Calculated properties

With vdW-DF-cx, we obtain for Au2CdSnSe4 (I-42m) an average volume per atom of 28.0 Å^3/atom.
Calculations on CaAg2Sn3 (P6/mmm) with DFT-PBEsol yield an average volume per atom of 25.2 Å^3/atom.
Calculations on MgLaY (I4mm) with DFT-PBEsol yield an average volume per atom of 30.0 Å^3/atom.
With DFT-r2SCAN, we obtain for KTlTeSe4 (Cm) (biaxial ε∥ = +1.6%, (001) plane) an average volume per atom of 31.1 Å^3/atom.
When SiO2 (P3121) is measured, the volume is 12.58 Å³/atom (diffraction). With SevenNet-0+D3(BJ) (machine-learned potential), we obtain for SiO2 (C2) an average volume per atom of 15.0 Å^3/atom.
Measurements on OsO4 (C2) at ambient pressure find a volume of 16.43 Å³/atom (diffraction). With SCAN+rVV10, we obtain for OsO4 (I-42m) (under 2 GPa pressure) an average volume per atom of 13.7 Å^3/atom.
With DFT-r2SCAN, we obtain for Na2SiSeO6 (R3) (biaxial ε∥ = +1.5%, (11-20) plane) an average volume per atom of 10.8 Å^3/atom.
Experimentally, unstrained Rh (Fm-3m) has a volume of 13.75 Å³/atom (diffraction). Calculations on Rh (P63/mmc) (biaxial ε∥ = -1%, (0001) plane) with vdW-DF2 yield an average volume per atom of 15.1 Å^3/atom.
Calculations on In2Ga2NSb3 (Pmm2) with DFT-r2SCAN yield an average volume per atom of 26.2 Å^3/atom.
Calculations on ordered PbGe0.5Sn0.5 (P-4m2) with PET-OMAD-S (machine-learned potential) yield an average volume per atom of 34.8 Å^3/atom.
With SCAN, we obtain for LiAu (P4/mmm) (m/n superlattice, m = 3, n = 3) an average volume per atom of 16.7 Å^3/atom.
With DFT-r2SCAN, we obtain for Cu2AlBS4 (I-4) (biaxial ε∥ = +1.6%, (001) plane) an average volume per atom of 16.4 Å^3/atom.
Calculations on InGa3PAs3 (R3m) (+1% uniaxial strain along [1-100]) with DFT-PBEsol yield an average volume per atom of 23.5 Å^3/atom.
Calculations on SrHgIn2Ge (I4mm) with rev-vdW-DF2 yield an average volume per atom of 27.7 Å^3/atom.
With DFT-HSE06, we obtain for KSrTi2O6 (P4/mmm) an average volume per atom of 11.9 Å^3/atom.
With DFT-PBEsol, we obtain for TiMo2VSi4 (Pmm2) an average volume per atom of 13.9 Å^3/atom.
Calculations on Pd9InSb2 (P-3m1) with DFT-HSE06 yield an average volume per atom of 16.0 Å^3/atom.
With AM05, we obtain for LuNiGa (P-6m2) an average volume per atom of 16.9 Å^3/atom.
With DFT-HSE06, we obtain for ZrTiCu (I4mm) an average volume per atom of 17.4 Å^3/atom.
With optB88-vdW, we obtain for RbK2LuBr6 (R3) an average volume per atom of 38.0 Å^3/atom.
Calculations on B1 BeTe with DFT-r2SCAN yield an average volume per atom of 19.4 Å^3/atom.
Calculations on Sc2Au2ZnCu (I4/mmm) with DFT-PBEsol yield an average volume per atom of 16.6 Å^3/atom.
With DFT-r2SCAN, we obtain for Zr2Bi (I4/mmm) an average volume per atom of 23.9 Å^3/atom.
In the lab, Zr3Sn (Pm-3n) shows a volume of 22.31 Å³/atom (diffraction). With PBEsol+SOC, we obtain for Zr3Sn (Pm-3m) an average volume per atom of 21.5 Å^3/atom.